Simulation summary

* gadolinium oxytelluride (Gd2O2Te) (space group I4/mmm): HSE06 largest on-site spin moment 6.859 μB
* GaBN2 (space group P-6m2), at 2 gigapascals: HSE06+D3 lattice parameter a 2.906 Å, c lattice constant 6.713 Å, crystallographic density Dx 3.673 g/cc, average nearest-neighbor distance ⟨dNN⟩ 1.678 Å, shortest center-to-vertex distance in the Ga coordination polyhedron 1.678 Å, maximum first-shell Ga–neighbour separation r_max 1.678 Å
* chalcopyrite silver aluminum selenide: PBEsol calculated minimum direct energy gap 1.078 eV; vs expt.: band gap 2.55 eV
* La2Fe17 intermetallic (space group R-3m), biaxially strained by -2% in the (0001) plane: HSE06 magnetization M 2.33 μ_B/atom
* W3VS6Se2 (space group P3m1), at 1 GPa: r2SCAN+D3(BJ) magnetization M 0.08 μ_B/atom
* C10H22 (space group P-1), at 2 GPa: HSE06+D3 average electron effective mass 0.77 m_e
* ZrAu4 (space group I4/m), +1% biaxial strain in the (001) plane: PBEsol mean density of states in a window of roughly ±0.2 eV centred on EF 0.373 states/eV per atom, E_strained − E_unstrained 1.111 meV per atom, mean in-plane stress (negative in compression) 1.000 GPa
* CuGa2PSe2 (space group I-4m2): HSE06 E_onset (α = 10 μm⁻¹) 2.465 eV, spectral reflectance at 589 nm 27.33 %, RI at 589 nm 3.173, extinction coefficient k at 589 nm 0.223, RI at 193 nm 2.694, extinction coefficient k at 193 nm 2.291